Computed values

r2SCAN gives Si replacing C in MoCrCN (P-6m2, no. 187) (1/8 substitution) a substitution energy of 2.37 eV.
r2SCAN predicts that WIr3O8 (R-3) has a formation energy of -1.20 eV per atom.
rVV10 predicts that Al replacing Ge (site 2 of 4) in Ge4STeSe2 (Pm, no. 6) (1/16 substitution) has a lattice constant a of 4.513 Å, a lattice constant b of 3.951 Å, a lattice constant c of 11.41 Å, a mean distance from the doped site to its nearest neighbour of 2.304 Å and a change in volume per atom of -0.892 %.
SevenNet-l3i5 (machine-learned potential) gives Pt3Pd3Fe2 (Fmm2, no. 42) a formation energy of -0.11 eV per atom.
MACE-MPA-0 (machine-learned potential) gives polar orthorhombic ZrO2 a volume of 11.8 Å³ per atom. In experiments on it, the volume is 11.28 Å³/atom (diffraction).
optB88-vdW predicts that neutral Se on the Pd site in orthorhombic PdSe2 (supercell size: 24 atoms, chemical potential limit: Se-rich) (remark: doubtful: it includes the strain energy of another functional's geometry) has a formation energy of 1.17 eV.
PBEsol+D3(BJ) predicts that a neutral Ga vacancy (site 5 of 5) in InGa5N6 (Cm) (36-atom cell, from the pure elements) (remark: doubtful: it includes the strain energy of another functional's geometry) has a formation energy of 8.15 eV.
r2SCAN gives the (100) surface of In5P4As (I-4m2, no. 119) (6.4 Å thick) an electron affinity of 4.47 eV.
LDA gives S replacing N (next to 3 Mo and 3 Ti) in Mo3TiN4 (P-3m1, no. 164) (25% S-doped) a density of states within about 0.4 eV of the Fermi level of 0.502 states/eV per atom.
BLYP gives the (010) surface of Ta2O5 (Cmmm, no. 65) (13.1 Å thick) a surface energy of 0.52 J/m².
BLYP+D3(BJ) gives the (110) surface of zinc-blende CdSe (F-43m, no. 216) (12.9 Å thick) a computed band gap of 1.24 eV. Experiment gives bulk CdSe (zincblende, F-43m) a band gap of 1.67 eV.
r2SCAN predicts that a neutral Si-site vacancy in Fe2ThCSi (Cmcm, no. 63) (30-atom supercell, elemental reference states) (remark: doubtful: it includes the strain energy of another functional's geometry) has a formation energy of 1.94 eV.
LDA predicts that a neutral Ga vacancy (site 3 of 4) in InGa4AlN6 (Cm) (36-atom cell) (remark: doubtful: the moment doesn't fit the electron count, so bands are partly filled on this k-mesh) has a net spin moment of the cell of 2.739 μB and a largest spin moment on one atom of 0.403 μB.
PBE predicts that In2GaAs3 (Imm2) has a volume of 27.9 Å³ per atom.
PBEsol+D3(BJ) predicts that a two-dimensional (2D) nanosheet of Bi3SbSe3Te3 (Pm, no. 6) (2-layer stack) has an electron affinity of 4.81 eV.
r2SCAN predicts that a neutral O-site vacancy (site 3 of 3) in Ti3NbO8 (Cmmm, no. 65) (24-atom host supercell) has a mean outward shift of the defect site's first shell of neighbours of 0.327 Å and a largest shift of a host atom of 0.408 Å.